Calculated properties

formula & space group & case & expt. & method & remark & result \\
\hline
monoclinic vanadium tantalum titanium carbide V$_2$TaTiC$_4$ & No. 13 & biaxial ε$_∥$ = +1.5%, (100) plane & - & DFT (PBE) & - & average volume per atom 10.1 Å3/atom \\
rhombohedral cadmium zinc telluride CdZnTe$_2$ & No. 160 & - & - & DFT (PBE) & - & G$_{Hill}$ 16.77 GPa; Hill Young's modulus E$_H$ 43.89 GPa; elastic constant C$_{11}$ 62.65 GPa; elastic constant C$_{12}$ 26.05 GPa; elastic constant C$_{13}$ 23.76 GPa \\
orthorhombic Ti-Au-In compound Ti$_2$Au$_3$In$_3$ & No. 38 & lattice parameters set to Hf$_2$Au$_3$In$_3$ values & - & DFT (PBEsol) & - & ⟨d$_{NN}$⟩ 2.878 Å; Ti-site bond length averaged over the 12 nearest neighbours 3.008 Å \\
orthorhombic Nb-W compound NbW & No. 65 & at 3 gigapascals & - & PET-OMat-S (machine-learned potential) & - & average volume per atom 16.9 Å3/atom \\
hexagonal La-Au compound LaAu$_2$ & No. 191 & - & - & CHGNet 0.3.0 (machine-learned potential) & - & average volume per atom 24.6 Å3/atom \\
GaAlSb2 & R3m & -1.5% uniaxial strain along [0001] & - & DFT (PBEsol) & without LO-TO splitting & highest Γ-point phonon frequency 323 cm-1 \\
rhombohedral yttrium indium gallium oxide YInGa$_2$O$_6$ & No. 146 & biaxially strained by +3% in the (10-10) plane, cell otherwise fixed & - & TASK & - & computed energy gap 3.18 eV \\
trigonal zirconium iron aluminum antimonide Zr$_4$Fe$_6$AlSb & No. 164 & NM calculation & - & LAK & - & density of electronic states g(E) within roughly 0.4 eV on either side of the Fermi level 1.395 states/eV per atom \\
Al2CTe & R3m & - & - & rev-vdW-DF2 & - & bulk modulus B$_0$ 65 GPa \\
trigonal ZnSiN$_2$ & No. 156 & biaxial ε$_∥$ = +2.4%, (0001) plane & - & DFT (PBE) & - & energy relative to the unstrained structure 13.82 meV/atom; mean in-plane stress (negative in compression) 8.359 GPa \\
WC-type WN & - & - & - & DFT (LDA) & - & elastic constant C$_{13}$ 299.3 GPa; elastic constant C$_{33}$ 782.9 GPa; elastic constant C$_{44}$ 138.0 GPa \\
orthorhombic ZrGeO$_4$ & No. 65 & - & - & GW (G₀W₀@PBE) & - & computed direct band gap 3.058 eV \\
TaW3Mo3 & Cm & - & - & EAM (force field) & - & average volume per atom 16.1 Å3/atom \\
monoclinic cadmium indium telluride CdIn$_2$Te$_4$ & No. 5 & - & CdIn2Te4 (I-4): volume = 34.10 Å³/atom (diffraction) & PET-MAD-S 1.6 (machine-learned potential) & - & average volume per atom 36.2 Å3/atom \\
cubic tin silicide Sn$_3$Si$_5$ & No. 215 & +2.4% strain applied along the [111] axis & - & DFT (PBEsol) & without LO-TO splitting & highest Γ-point phonon frequency 420 cm-1 \\
monoclinic ruthenium iridium oxide RuIrO$_4$ & No. 14 & biaxial ε$_∥$ = -4.5%, (001) plane & - & vdW-DF & - & density of electronic states g(E) within roughly 0.4 eV on either side of the Fermi level 0.554 states/eV per atom \\
w-BN & P63mc & - & - & LAK & - & minimum optical phonon frequency ω$_{min}$ at the Γ point (imaginary modes negative) 494.5 cm-1 \\
rhombohedral aluminum fluoride AlF$_3$ & No. 167 & lattice parameters set to RhF$_3$ values & - & DFT (PBE) & - & m$_e$* 0.54 m₀ \\
monoclinic Nb$_4$AsP$_3$ & No. 5 & - & - & DFT (PBE) & - & shortest center-to-vertex distance in the Nb coordination polyhedron 2.532 Å; d$_{max}$ from Nb to its first coordination shell 2.597 Å \\
rhombohedral GeS & No. 160 & biaxially strained by -4.5% in the (0001) plane, cell otherwise fixed & - & DFT (PBEsol) & doubtful & shortest center-to-vertex distance in the S coordination polyhedron 2.538 Å; d$_{max}$ from S to its first coordination shell 2.660 Å \\
B2 YAu & - & - & - & LAK & - & density of electronic states g(E) within roughly 0.2 eV on either side of the Fermi level 0.547 states/eV per atom; average Fermi velocity 6.817 10⁵ m/s \\
cubic KLaHfPbO$_6$ & No. 216 & - & - & DFT (PBEsol) & - & mass density 7.669 g/cm³; unit-cell parameter a 8.298 Å; Pb-site bond length averaged over the 6 nearest neighbours 2.109 Å \\
cubic Si$_7$Ge & No. 215 & biaxial ε$_∥$ = +1.2%, (001) plane & - & Tersoff (force field) & - & energy relative to the unstrained structure 2.518 meV/atom; mean in-plane stress (negative in compression) 1.655 GPa \\
trigonal MoTaSTe$_3$ & No. 156 & lattice parameters set to MoVSTe$_3$ values & - & PBE+D3(BJ) & - & density of electronic states g(E) within roughly 0.2 eV on either side of the Fermi level 0.639 states/eV per atom \\